Simulation summary

tetragonal cerium dicarbide (I4/mmm) by AM05 → spin magnetic moment of Ce 0.00 μ_B [measured: ordered moment = 1.74 μB (for Ce, 5 K, neutron powder diffraction)]
CeRu4Sb12 (Im-3) by HSE06+D3 → spin magnetic moment of Ce 1.03 μ_B
CeIn5Rh (P4/mmm) by DFT-PBEsol → spin magnetic moment of Ce 0.63 μ_B [measured: ordered moment = 0.59 μB (tetragonal HoCoGa5-type, single crystal, for Ce, neutron diffraction refinement)]
CeCo3B2 (P6/mmm) by rev-vdW-DF2 → spin magnetic moment of Ce 0.00 μ_B, spin magnetic moment of Co 0.00 μ_B
cerium monosilicide (Pnma) by DFT-PBE → spin magnetic moment of Ce 0.65 μ_B
CeRu2Si2 (I4/mmm) by MS2 → spin magnetic moment of Ce 0.80 μ_B
CeIn3 (Pm-3m) by r²SCANh → spin magnetic moment of Ce 1.02 μ_B [measured: ordered moment = 0.65 μB (AuCu3 type, for Ce)]
CdCeCsSe3 (Cmcm) by revTPSS → spin magnetic moment of Ce 0.99 μ_B
CeClO4W (Pc) by DFT (r2SCAN) → spin magnetic moment of Ce 0.95 μ_B
C2CeNi (Amm2) by AM05 → spin magnetic moment of Ce 0.00 μ_B [measured: ordered moment = 0.25 μB (orthorhombic C2CeNi type, for Ce, neutron diffraction)]